DFT results

At the PBE+D3(BJ) level, Al1 Au1 Se1 Te1 [#25] (under 2 GPa) shows a first-shell Te bond distance (max.) of 2.777 Å and a volume change of -4.903 %.
At the PBE+U level, Li5FeNi4O10 [R-3m] shows a cell parameter a of 2.919 Å and a c of 71.96 Å.
According to r²SCAN, the Nb-W-Mo compound NbW$_2$Mo$_3$ [#12] has a cell volume per atom of 16.1 Å^3/atom.
According to rev-vdW-DF2, C7 Ge1 Pb2 Si6 [#156] ((0001) biaxial strain, ε = -3.6%) has a calculated E$_{gap}$ of 0.00 eV.
According to HSEsol, silver copper mercury iodide (AgCuHgI$_4$) [#16] ((001) biaxial strain, ε = +2%) has a calculated E$_{gap}$ of 1.52 eV.
According to PET-MAD-S 1.6 (machine-learned potential), barium yttrium indium selenide (Ba$_2$YInSe$_5$) [#36] ((001) biaxial strain, ε = +1%) has a cell volume per atom of 30.7 Å^3/atom. In the lab, unstrained Ba2YInSe5 (Cmc21) shows a volume of 29.37 Å³/atom (153 K, diffraction).
According to GGA-PBEsol, ZrCo2 [Fd-3m] (on the lattice of TiCo2) has a mean NN distance of 2.447 Å and a mean Zr-site bond distance (CN = 16) of 2.743 Å.
At the GGA-PBEsol level, Ta2RuCu [P4mm] shows a D$_{calc}$ of 14.47 g/cm³, a mean NN distance of 2.643 Å, a cell parameter a of 3.194 Å, a c of 5.919 Å and a mean Ta-site bond distance (CN = 14) of 2.912 Å.